First-principles data

Task: estimate the DFT (r2SCAN) result for orthorhombic CN [Pnnm, orthorhombic] (-1% [010] uniaxial strain).
Answer: energy relative to the unstrained cell 0.945 meV/atom and uniaxial stress, positive in tension -4.961 GPa

Task: estimate the DFT-PBEsol result for LaYGaSi [Amm2].
Answer: bulk modulus 71 GPa

Q: What does DFT (r2SCAN) give for delafossite CuAlO2 [R-3m] (+3% biaxial strain in the (10-10) plane, other dimensions held)?
A: The energy relative to the unstrained cell is 27.89 meV/atom and the mean in-plane stress, positive in tension is 13.94 GPa.

Task: estimate the SCAN+rVV10 result for hexagonal silicon diselenide [P6₃mc, hexagonal].
Answer: theoretical band gap 0.60 eV
Experimentally, SiSe2 (phase not stated) has a band gap of 2.4 eV.

Task: estimate the DFT (r2SCAN) result for SnSiC [Cm] (on the lattice of GeSiC).
Answer: density of states within about 0.2 eV of the Fermi level 0.187 states/eV per atom

Task: estimate the DFT (LDA) result for trigonal CsCaLaBr₆ [P312, trigonal] (remark: doubtful: it relaxed to a cell whose proportions differ from the given one's by over 8%).
Answer: volume 38.4 Å³ per atom

Task: estimate the MACE-MPA-0 (machine-learned potential) result for orthorhombic In₃AlSb₂As₂ [Pmm2, orthorhombic].
Answer: longitudinal speed of sound in a polycrystal 3.799 km/s, transverse speed of sound in a polycrystal 1.973 km/s and elastic Debye temperature 208.9 K

Task: estimate the r2SCAN+rVV10 result for orthorhombic KBa₂BiO₅ [Immm, orthorhombic].
Answer: volume 18.6 Å³ per atom

Q: What does EAM (force field) give for cubic TiAgCu₄ [F4̄3m, cubic]?
A: The shear modulus (Hill average) is 46.93 GPa, the Young's modulus (Hill average) is 123.8 GPa, the elastic constant C11 is 158.3 GPa, the elastic constant C12 is 91.20 GPa, the elastic constant C44 is 58.76 GPa and the Poisson's ratio (Hill average) is 0.318.

Q: What does hybrid DFT (HSE06) give for monoclinic NaCd₂GaSeS₃ [Cm, monoclinic]?
A: The theoretical band gap is 2.55 eV.

Q: What does PET-MAD-S 1.6 (machine-learned potential) give for YPb2 [Cmcm] (+1.5% biaxial strain in the (100) plane)?
A: The volume is 29.1 Å³ per atom.
Experimentally, unstrained YPb2 (Cmcm) has a volume of 27.77 Å³/atom (diffraction).

Q: What does SevenNet-l3i5 (machine-learned potential) give for trigonal CaCd₇O₈ [P3m1, trigonal]?
A: The formation energy is -1.24 eV per atom.

Q: What does PET-OMat-S (machine-learned potential) give for TaWMo4 [P-3m1] (remark: without LO-TO splitting)?
A: The highest zone-center phonon frequency is 229 cm⁻¹.

Q: What does DFT-PBEsol give for tetragonal Nb₃Ru₂Cu [P4/mmm, tetragonal] (remark: without LO-TO splitting)?
A: The highest zone-center phonon frequency is 199 cm⁻¹.

Task: estimate the r2SCAN+D3(BJ) result for 1T-tin diselenide [P3̄m1, trigonal] (-1.5% (0001) biaxial strain).
Answer: volume 25.8 Å³ per atom
Experimentally, unstrained SnSe2 (P-3m1) has a volume of 25.74 Å³/atom (diffraction).

Q: What does HISS give for rhombohedral SrCaMgN₆C₆O₆ [R3, rhombohedral] (remark: doubtful)?
A: The mean electron effective mass is 1.67 electron masses.